{"compound": "CoGe3Hf3Pd2", "space_group": "Amm2, no. 38", "system": "(010) face, film 5.9 angstroms in thickness", "method": "DFT-PBE", "density of states within about 0.2 eV of the Fermi level [states/eV per atom]": 0.774}
{"compound": "3R-GaSe", "system": "nanosheet, N = 2 layers", "method": "WC", "ionization energy [eV]": 5.32, "experiment": "GaSe (phase not stated): ionisation energy 5.4 eV"}
{"compound": "CN3Ti4", "space_group": "R-3m, no. 166", "system": "O_N defect (site 2 of 2), 16.7% O doping", "method": "DFT-PBEsol", "density of states within about 0.4 eV of the Fermi level [states/eV per atom]": 0.431}
{"compound": "AgZn3", "space_group": "P-6m2, no. 187", "system": "(11-20) face, film 8.6 angstroms in thickness", "method": "DFT-PBE", "work function [eV]": 4.22}
{"compound": "Ge2NiPd2Ru", "space_group": "P-4m2, no. 115", "system": "(001) face, film 19.5 angstroms in thickness", "method": "DFT-PBEsol", "work function [eV]": 4.74}
{"compound": "Cu3Au-type CdPt3", "method": "DFT-r2SCAN", "density of states within about 0.2 eV of the Fermi level [states/eV per atom]": 0.952}
{"compound": "NaAuF4", "space_group": "I4/mcm", "system": "Zn substituting for Au, 1 in 4", "method": "MACE-MPA-0 (machine-learned potential)", "substitution energy [eV]": -2.31}
{"compound": "AuBiTe4", "space_group": "P2/m, no. 10", "system": "(100) face, film 11.7 angstroms in thickness", "method": "DFT-PBEsol", "density of states within about 0.2 eV of the Fermi level [states/eV per atom]": 0.478}
{"compound": "Cl18Pb2SiZn3", "system": "nanosheet", "method": "DFT-r2SCAN", "mean electron mass [m_e]": 1.83}
{"compound": "FeMnNi2", "space_group": "I-4m2, no. 119", "system": "(100) face, film 3.6 angstroms in thickness", "method": "DFT-r2SCAN", "work function [eV]": 4.01}
{"compound": "AlAsIn2P2", "space_group": "I-4m2, no. 119", "method": "DFT-PBEsol", "lattice constant a [Å]": 4.103, "lattice constant c [Å]": 17.41}
{"compound": "CdMg2O6Zn3", "space_group": "R3, no. 146", "system": "V_Zn[0] defect, 24 atoms/cell", "method": "DFT-PBEsol", "computed widest gap near the Fermi level [eV]": 1.367, "computed gap between filled and empty levels [eV]": 0.000}
{"compound": "ordered Ga0.125Al0.875N", "space_group": "Pmm2, no. 25", "system": "H_i[0] defect, 32-atom cell, chemical potentials of the pure elements", "method": "DFT-PBEsol", "defect formation energy [eV]": 2.88}
{"compound": "cubic O3SrTi", "system": "V_O[0] defect, 40-atom cell, chemical potentials of the pure elements", "method": "MACE-MPA-0 (machine-learned potential)", "defect formation energy [eV]": 4.84}
{"compound": "HfMo2", "space_group": "Fd-3m", "system": "Zr substituting for Hf, 1 in 8", "method": "DFT-PBEsol", "lattice constant a [Å]": 7.494, "mean distance from the doped site to its 16 nearest neighbours [Å]": 3.146, "change in volume per atom [%]": 0.221}
{"compound": "α-Ga2O3", "system": "(0001) face, film 9.0 angstroms in thickness", "method": "DFT-PBE", "electron affinity [eV]": 4.14, "experiment": "Ga2O3 (C2/m): electron affinity 4 eV"}
{"compound": "BN", "space_group": "P-6m2, no. 187", "method": "rSCAN", "computed smallest direct gap [eV]": 5.011, "experiment": "BN (hexagonal layered, P63/mmc): smallest direct gap 6.36 eV (film, 300 K, photocurrent excitation spectroscopy)"}
{"compound": "CaGa2", "system": "(10-10) film, about 8 Å thick", "method": "DFT-r2SCAN", "work function [eV]": 4.62}
{"compound": "Cl3In4N3", "space_group": "Cm, no. 8", "system": "(010) face, film 7.6 angstroms in thickness", "method": "PET-OMat-S (machine-learned potential)", "surface energy [J/m2]": 0.22}
{"compound": "Ag2Li", "space_group": "P2/m, no. 10", "method": "DFT-r2SCAN", "computed band gap [eV]": 0.00}
{"compound": "diamond (C)", "system": "(110) face, 15.1 Å layer with hydrogen surface passivation", "method": "HSE06@PBE", "electron affinity [eV]": 0.83}
{"compound": "AlB4Mg", "space_group": "Immm, no. 71", "system": "Cd_Al defect, 1 of 4 replaced", "method": "DFT (LDA)", "remark": "doubtful: it includes the strain energy of another functional's geometry", "substitution energy [eV]": 2.37}
{"compound": "ordered AlP0.5As0.5", "space_group": "P-4m2, no. 115", "system": "(100) face, film 9.9 angstroms in thickness", "method": "DFT-PBE", "mean distance to the nearest neighbour [Å]": 2.402, "distance between the film's outermost nuclei [Å]": 8.515, "shortest distance between two atoms [Å]": 2.344}
{"compound": "CoF3", "space_group": "R-3c, no. 167", "system": "(10-10) face, film 4.4 angstroms in thickness", "method": "PBE+U", "remark": "not the ground state; doubtful: it includes the strain energy of another functional's geometry", "surface energy [J/m2]": 0.05}
{"compound": "ordered In0.5Ga0.5S", "space_group": "R3m, no. 160", "system": "nanosheet, 1 layer thick", "method": "PBE+D3(BJ)", "remark": "doubtful", "ionization energy [eV]": 6.26}
{"compound": "2H-GaS", "system": "nanosheet, N = 2 layers", "method": "rev-vdW-DF2", "computed smallest direct gap [eV]": 2.054, "experiment": "bulk GaS (P63/mmc): smallest direct gap 2.8 eV (298 K, approximate one-photon absorption edge)"}
{"compound": "Na4GeO3", "space_group": "Cc", "method": "SevenNet-0 (machine-learned potential)", "elastic Debye temperature [K]": 339.2}
{"compound": "beta-AuSe", "space_group": "C2/m, no. 12", "system": "(010) face, film 3.7 angstroms in thickness", "method": "DFT-r2SCAN", "remark": "doubtful: it includes the strain energy of another functional's geometry", "surface energy [J/m2]": 0.64}
{"compound": "AlCaLaO4", "space_group": "I4mm, no. 107", "system": "(100) face, film 7.4 angstroms in thickness", "method": "vdW-DF-C09", "remark": "doubtful: it includes the strain energy of another functional's geometry", "surface energy [J/m2]": 1.65}
{"compound": "SnGe3Se4", "space_group": "P21/m", "system": "sheet, 2 layers", "method": "r²SCAN+rVV10", "hole mass (harmonic mean over directions) [m_e]": 0.227}
{"compound": "Bi2Sb2SeTe5", "space_group": "Pm, no. 6", "system": "nanosheet, N = 3 layers", "method": "DFT-HSE06", "remark": "doubtful", "ionization energy [eV]": 5.07}
{"compound": "Mo2Ta", "space_group": "Fmmm, no. 69", "method": "PET-OMat-S (machine-learned potential)", "energy of formation [eV/atom]": -0.08}